Computed values

Task: estimate the HSEsol result for monoclinic CaLaCuTe3(010) (P21/m) (8.6 Å thick film) (remark: doubtful: it includes the strain energy of another functional's geometry).
Answer: surface energy γ 0.59 J m-2

Q: What does rVV10 give for a neutral tungsten antisite on the molybdenum site (WMo) (site 1 of 2) in orthorhombic WMoSe3Te (Pmm2) (relative to the pure elements, supercell of 24 atoms)?
A: The defect formation energy is 0.39 eV.

Task: estimate the GGA-PBEsol result for Lu4Zr3TiO14 (R-3m).
Answer: V/N 12.3 Å3/atom

Q: What does HISS give for the (10-10) surface of CsMgBr3 (P63/mmc) (13.1 Å film) (remark: doubtful: it includes the strain energy of another functional's geometry)?
A: The surface energy γ is 0.08 J m-2.

Q: What does r²SCAN give for orthorhombic Zr3TaSi2(110) (Fmm2) (9.0 Å thick film)?
A: The density of states within about 0.2 eV of the Fermi energy is 0.772 states/eV per atom.

Task: estimate the GGA-PBEsol result for Zr4InGeN2 (P-6m2).
Answer: lowest zone-center optical phonon frequency (negative if imaginary) 72.77 cm⁻¹

Task: estimate the r²SCAN result for antimony on the titanium site (SbTi) in TiN (1 in every 27 substituted).
Answer: density of states within about 0.4 eV of the Fermi energy 0.392 states/eV per atom

Task: estimate the HSE result for a neutral Pd vacancy (next to 6 Ag, 2 Mg and 4 Pd) in MgPd6Ag5 (C2/m) (36-atom cell).
Answer: density of states within about 0.4 eV of the Fermi energy 0.261 states/eV per atom

Task: estimate the RS-DDH result for a neutral vacancy on the germanium sublattice (VGe) in tetragonal K2BeGeTe4 (I-4) (simulation box of 32 atoms).
Answer: calculated largest spacing between adjacent energy levels near the Fermi level 1.810 eV and calculated occupied-unoccupied gap 1.810 eV

Q: What does r²SCAN give for Mg substituting for In in AuCu4In (F-43m) (1 in 4)?
A: The ΔE_sub is -0.70 eV.

Task: estimate the HSE result for Nb2W5Mo5 (C2/m).
Answer: density of states within about 0.4 eV of the Fermi energy 0.342 states/eV per atom

Task: estimate the HSE result for orthorhombic Sr3Ga4(100) (Immm) (6.4 Å thick film).
Answer: calculated bandgap 0.00 eV

Task: estimate the GGA-PBEsol result for a neutral vacancy on the niobium sublattice (VNb) (8-fold site) in tetragonal Nb3Ru5B2 (P4/mbm) (relative to the pure elements, supercell of 40 atoms) (remark: doubtful).
Answer: defect formation energy 2.88 eV

Task: estimate the HSE result for Mg2Ir2Ga (P4/mbm).
Answer: density of states within about 0.4 eV of the Fermi energy 0.166 states/eV per atom

Q: What does r2SCAN+SOC give for scandium on the calcium site (ScCa) (8-fold site) in tetragonal Ca4MgAg5 (P4/mmm) (1 in every 16 substituted) (remark: doubtful: it includes the strain energy of another functional's geometry)?
A: The ΔE_sub is 0.11 eV.

Task: estimate the r2SCAN+SOC result for tetragonal ZrPd2Zn2(100) (P4/mbm) (11.0 Å thick film).
Answer: density of states within about 0.2 eV of the Fermi energy 0.671 states/eV per atom

Task: estimate the HSE06@PBE result for boron on the germanium site (BGe) in monoclinic GeSiO4 (Cm) (dopant: B, 25%).
Answer: calculated largest spacing between adjacent energy levels near the Fermi level 4.652 eV, calculated occupied-unoccupied gap 1.859 eV, net spin magnetization integrated over the cell 1 Bohr magnetons and maximum local spin moment 0.260 Bohr magnetons

Q: What does MS0 give for orthorhombic Ca2Au3Al4Si2(110) (Cmmm) (12.2 Å thick film) (remark: doubtful: it includes the strain energy of another functional's geometry)?
A: The surface energy γ is 1.12 J m-2.

Task: estimate the TM result for a neutral vacancy on the hafnium sublattice (VHf) in cubic ScHfCuGa (F-43m) (relative to the pure elements, supercell of 32 atoms) (remark: doubtful: it includes the strain energy of another functional's geometry).
Answer: defect formation energy 1.81 eV

Task: estimate the r2SCANh result for monoclinic TiPt3SSe7 (Cm) (remark: doubtful).
Answer: calculated largest spacing between adjacent energy levels near the Fermi level 0.401 eV and calculated occupied-unoccupied gap 0.401 eV

Experiment gives SnNi3 (P63/mmc) a band gap of 0 eV (a metal, no gap).
Task: estimate the PBEsol+DMFT result for L12 SnNi3.
Answer: calculated bandgap 0.00 eV

Task: estimate the HISS result for monoclinic Sc5S2(110) (C2/c) (11.0 Å thick film).
Answer: density of states within about 0.2 eV of the Fermi energy 0.607 states/eV per atom

Task: estimate the LAK result for trigonal Pb4Cd2Se5Te(10-10) (P-3m1) (7.4 Å thick film).
Answer: calculated lowest direct bandgap 1.183 eV

Q: What does GGA-PBEsol give for tetragonal NbRu3Ge2(101) (P4/mmm) (5.7 Å thick film)?
A: The surface energy γ is 2.22 J m-2.

Q: What does r²SCAN give for triclinic BeAg2SnTeS3 (P1)?
A: The V/N is 23.2 Å3/atom.

Q: What does HSE give for Y substituting for Ti (13-fold site) in Ti2Fe3As2 (R3m) (12.5% Y)?
A: The calculated largest spacing between adjacent energy levels near the Fermi level is 1.419 eV and the calculated occupied-unoccupied gap is 0.000 eV.

Task: estimate the CAM-B3LYP result for Ga2Al2N3P (Cmm2).
Answer: calculated bandgap 3.75 eV

Task: estimate the r²SCAN result for tetragonal V2Pd9Bi (P4/mmm).
Answer: maximum local spin moment 1.917 Bohr magnetons

Task: estimate the r²SCAN result for tetragonal Ca4PbTe5(100) (I4/mmm) (9.0 Å thick film).
Answer: ionization potential (IP) 4.71 eV

Q: What does GGA-PBEsol give for aluminum on the tin site (AlSn) (site 2 of 3) in orthorhombic La2Ni3IrSn4 (C222) (1 in every 12 substituted)?
A: The ΔE_sub is 0.04 eV.

Q: What does GGA-PBEsol give for a neutral hafnium antisite on the titanium site (HfTi) (next to 4 C and 2 N) in orthorhombic TiHfCN (Pmm2) (simulation box of 32 atoms)?
A: The density of states within about 0.4 eV of the Fermi energy is 0.271 states/eV per atom.

Task: estimate the r²SCAN result for Nb substituting for Sc in Sc4RuIr3 (I4/mmm) (1 in 16).
Answer: a-axis lattice constant 4.526 angstrom, c 12.85 angstrom, average nearest-neighbor distance at the 8-coordinate dopant site 2.723 angstrom and ΔV_atom/V_atom 0.064 %